Calculated properties

ordered W0.375Mo0.625 (C2), +2.4% (001) biaxial strain by PBEsol → electronic DOS in a window of about ±0.2 eV centered on the Fermi energy 0.577 states/eV per atom, average in-plane stress (tensile positive) 10.84 GPa
C15 CaAl2 (Fd-3m) by PBE → electronic DOS in a window of about ±0.2 eV centered on the Fermi energy 0.458 states/eV per atom
ZrRuSi2 (Pmn2_1) by PBE → electronic DOS in a window of about ±0.2 eV centered on the Fermi energy 0.513 states/eV per atom
Nb2CuAl (Pmmm), -0.5% (001) biaxial strain by PBEsol → electronic DOS in a window of about ±0.2 eV centered on the Fermi energy 0.651 states/eV per atom, strain energy E_s 0.590 meV/atom, average in-plane stress (tensile positive) -1.224 GPa
Mo2PtNi (Pmmm) by vdW-DF-cx → electronic DOS in a window of about ±0.2 eV centered on the Fermi energy 0.843 states/eV per atom, average Fermi velocity 3.490 10⁵ m/s
ScGe2InTe5 (P3m1) by LDA+SOC (remark: doubtful) → electronic DOS in a window of about ±0.2 eV centered on the Fermi energy 0.203 states/eV per atom
Fe2MnNiB4 (Pm) by PBE → electronic DOS in a window of about ±0.2 eV centered on the Fermi energy 0.384 states/eV per atom, degree of spin polarisation around E_F -44.60 %, maximum atom-resolved spin moment 1.617 μ_B
Ag3Ga4 (I4/mmm) by LDA → electronic DOS in a window of about ±0.2 eV centered on the Fermi energy 0.275 states/eV per atom
CoNiAl2 (P4/mmm), -1.2% (110) biaxial strain by PBE → electronic DOS in a window of about ±0.2 eV centered on the Fermi energy 0.603 states/eV per atom, average Fermi velocity 4.060 10⁵ m/s, degree of spin polarisation around E_F 1.52 %, maximum atom-resolved spin moment 0.403 μ_B, strain energy E_s 1.197 meV/atom, average in-plane stress (tensile positive) -1.161 GPa
Ge2BiGaTe5 (P3m1), +2% uniaxial strain along [1-100] by rev-vdW-DF2 (remark: doubtful: the cells may differ in a second way, such as a distortion that only some of them made, so their differences needn't come from the stated change) → electronic DOS in a window of about ±0.2 eV centered on the Fermi energy 0.373 states/eV per atom, strain energy E_s -0.106 meV/atom
Zn3Sb2 (Pn-3m), at 1.5 GPa by r2SCAN (remark: doubtful) → electronic DOS in a window of about ±0.2 eV centered on the Fermi energy 0.260 states/eV per atom
ScVAs3I3 (Pm), -2.4% (001) biaxial strain by PBE+D3(BJ) → electronic DOS in a window of about ±0.2 eV centered on the Fermi energy 0.433 states/eV per atom, degree of spin polarisation around E_F 62.06 %, maximum atom-resolved spin moment 1.977 μ_B, strain energy E_s 7.642 meV/atom, average in-plane stress (tensile positive) -1.931 GPa
Nb2SiN (P4/mmm), +0.75% shear deformation between [110] and [001] by PBE → electronic DOS in a window of about ±0.2 eV centered on the Fermi energy 0.617 states/eV per atom, average Fermi velocity 5.448 10⁵ m/s, strain energy E_s 0.160 meV/atom, shear stress τ 0.494 GPa
hexagonal YPdAl (P-62m), -3% (11-20) biaxial strain by PBEsol → electronic DOS in a window of about ±0.2 eV centered on the Fermi energy 0.697 states/eV per atom
Cu3Ni3In2Sb2 (Pmm2) by LDA → electronic DOS in a window of about ±0.2 eV centered on the Fermi energy 0.374 states/eV per atom
FeSn (P6/mmm), on the lattice of FeGe by PBEsol → electronic DOS in a window of about ±0.2 eV centered on the Fermi energy 0.891 states/eV per atom, degree of spin polarisation around E_F -67.19 %, maximum atom-resolved spin moment 1.178 μ_B; vs experiment: unstrained FeSn (hexagonal kagome (CoSn type), P6/mmm): ordered moment = 1.85 μB (for Fe, 100 K)
FeTiO3 (R3c), same cell size and shape as MnTiO3 by vdW-DF-C09 → electronic DOS in a window of about ±0.2 eV centered on the Fermi energy 0.756 states/eV per atom, maximum atom-resolved spin moment 3.355 μ_B; vs experiment: unstrained FeTiO3 (ilmenite, R-3): ordered moment = 4 μB (for Fe)
WC-type NbN (P-6m2), at 9 GPa by rSCAN → electronic DOS in a window of about ±0.2 eV centered on the Fermi energy 0.090 states/eV per atom
Mn6SnBi (P-6m2), -1% biaxial strain in the (11-20) plane by PBE → electronic DOS in a window of about ±0.2 eV centered on the Fermi energy 0.817 states/eV per atom, degree of spin polarisation around E_F 5.69 %, maximum atom-resolved spin moment 1.760 μ_B, strain energy E_s 2.109 meV/atom, average in-plane stress (tensile positive) -2.630 GPa
β′-AgZn (Pm-3m) by PBE → electronic DOS in a window of about ±0.2 eV centered on the Fermi energy 0.250 states/eV per atom, average Fermi velocity 14.03 10⁵ m/s
rock-salt TaC by PBEsol → electronic DOS in a window of about ±0.2 eV centered on the Fermi energy 0.315 states/eV per atom, average Fermi velocity 9.583 10⁵ m/s
Cr3PdN (Pm-3m) by PBEsol (remark: doubtful) → electronic DOS in a window of about ±0.2 eV centered on the Fermi energy 1.372 states/eV per atom, polycrystalline shear modulus in the Voigt-Reuss-Hill approximation 154.2 GPa, E_VRH 391.9 GPa, elastic stiffness constant C11 551.2 GPa, elastic stiffness constant C12 152.8 GPa, elastic stiffness constant C44 129.8 GPa
NbVC (P4/nmm) by r2SCAN → electronic DOS in a window of about ±0.2 eV centered on the Fermi energy 0.406 states/eV per atom
NbTi3C4 (Pmmm), +2.4% (001) biaxial strain by LDA (remark: doubtful: the k-mesh, or the interpolation on it, may be too coarse) → electronic DOS in a window of about ±0.2 eV centered on the Fermi energy 0.262 states/eV per atom